Computed values

SrMg4Pd [Pmma] / DFT (r2SCAN) / volume 25.0 Å³/atom
K2NiF4-type Ba2RuO4 [I4/mmm] / DFT (r2SCAN) / volume 15.5 Å³/atom
Tl2HfSeS2 [P21/m] / r2SCAN+rVV10 / volume 25.9 Å³/atom
PdTeICl [P-1] / rev-vdW-DF2 / volume 26.6 Å³/atom
olivine-type Mg2SnS4 / hybrid DFT (HSE06) / volume 21.8 Å³/atom
CuNi4S8 [F-43m] / DFT (r2SCAN) / volume 16.3 Å³/atom
BaHo2NiO5 [Immm] / r2SCAN+U / volume 13.5 Å³/atom [lab value: volume 13.48 Å³/atom (diffraction)]
KLiTe [P4/nmm] / rev-vdW-DF2 / volume 29.5 Å³/atom [lab value: volume 30.12 Å³/atom (diffraction)]
SrNiPdBi2 [P4/nmm] / r2SCAN+rVV10 / volume 23.5 Å³/atom
CaMg2As2 [P-3m1] / r2SCAN+rVV10 / volume 23.1 Å³/atom [lab value: volume 23.26 Å³/atom (diffraction)]
Ni34Zr3O40 [I4/mmm] / r2SCAN+U / volume 9.7 Å³/atom
ScAlCO [R-3m] / DFT (r2SCAN) / volume 11.6 Å³/atom [lab value: volume 11.55 Å³/atom (293 K, diffraction)]
SrAuO2 [C2/m] / PBE0 / volume 15.8 Å³/atom
Bi3Se2S [P-3m1] / r2SCAN+D4 / volume 29.6 Å³/atom
BaZr4S8 [R-3m] / DFT (r2SCAN) / volume 27.1 Å³/atom
BaAg2SnS4 [I222] / r2SCANh / volume 25.3 Å³/atom [lab value: volume 24.78 Å³/atom (diffraction)]
Bi2TeS2 [R-3m] / HSE06+D3 / volume 27.4 Å³/atom
DyNiGa4 [Cmcm] / DFT (r2SCAN) / volume 16.7 Å³/atom
In7Ge2 [P-31m] / DFT (r2SCAN) / volume 24.8 Å³/atom
AgZn2InTe4 [I-42m] / hybrid DFT (HSE06) / volume 31.5 Å³/atom
K3LiAu8 [R3m] / DFT (r2SCAN) / volume 21.6 Å³/atom
Cd2ZnSe3 [Cmc21] / DFT (r2SCAN) / volume 26.6 Å³/atom
VCu [P4/nmm] / DFT (r2SCAN) / volume 12.6 Å³/atom
In2TiF6 [P-3m1] / HSE06+D3 / volume 17.8 Å³/atom